How well do first-principles methods describe Mg2Si (Fm-3m)?

Thermal expansion at 300 K
- calculated, PBEsol, quasi-harmonic to first order: 14.5 10⁻⁶/K
- calculated, fully quasi-harmonic phonons in HSE06 (with r2SCAN's k-mesh correction): 14.6 10⁻⁶/K
- calculated, PET-OMAD-S (machine-learned potential): 13.39 10⁻⁶/K
- calculated, DFT-r2SCAN: 13.8 10⁻⁶/K
- calculated, DFT-PBE: 14.72 10⁻⁶/K
- calculated, PET-OMAD, quasi-harmonic to first order (on a structure that the potential relaxed and DFT didn't), by a learned potential: 15.8 10⁻⁶/K
- calculated, DFT-PBEsol: 13.98 10⁻⁶/K
- calculated, DFT (LDA): 13.59 10⁻⁶/K
- calculated, first-order quasi-harmonic phonons in HSE06 (with r2SCAN's k-mesh correction): 13.82 10⁻⁶/K
- calculated, r2SCAN, quasi-harmonic to first order: 13.76 10⁻⁶/K
- lab: 11.5 10⁻⁶/K (300 K)
- lab: 14.8 10⁻⁶/K (CaF2 type)
- lab: 15.5 10⁻⁶/K

C12
- calculated, r2SCAN+D3(BJ): 25.5 GPa
- calculated, rev-vdW-DF2: 23.6 GPa
- calculated, revPBE: 21.3 GPa
- calculated, DFT-PBE: 23.53 GPa
- calculated, DFT-r2SCAN: 23.46 GPa
- calculated, DFT-HSE06: 23.7 GPa
- calculated, DFT (LDA): 26.66 GPa
- calculated, optB88-vdW: 22.7 GPa
- calculated, OFR2: 25.8 GPa
- calculated, PET-MAD-S 1.6 (machine-learned potential): 27.15 GPa
- calculated, rVV10: 22.8 GPa
- calculated, r2SCAN+D3: 24.7 GPa
- calculated, vdW-DF3-opt2: 23.9 GPa
- calculated, CHGNet 0.3.0 (machine-learned potential): 49.77 GPa
- lab: 22 GPa

Poisson's ratio
- calculated, r2SCAN+rVV10: 0.162
- calculated, B3LYP: 0.158
- calculated, DFT-PBE: 0.172
- calculated, PBE0: 0.165
- calculated, rVV10: 0.17
- calculated, PET-MAD-S 1.6 (machine-learned potential): 0.182
- calculated, r2SCAN0: 0.157
- calculated, MS2: 0.17
- calculated, r2SCAN+D3(BJ): 0.162
- calculated, DFT (LDA): 0.177
- calculated, optB86b-vdW: 0.169
- calculated, DFT-PBEsol: 0.177
- calculated, vdW-DF2: 0.162
- calculated, DFT-r2SCAN: 0.161
- lab: 0.18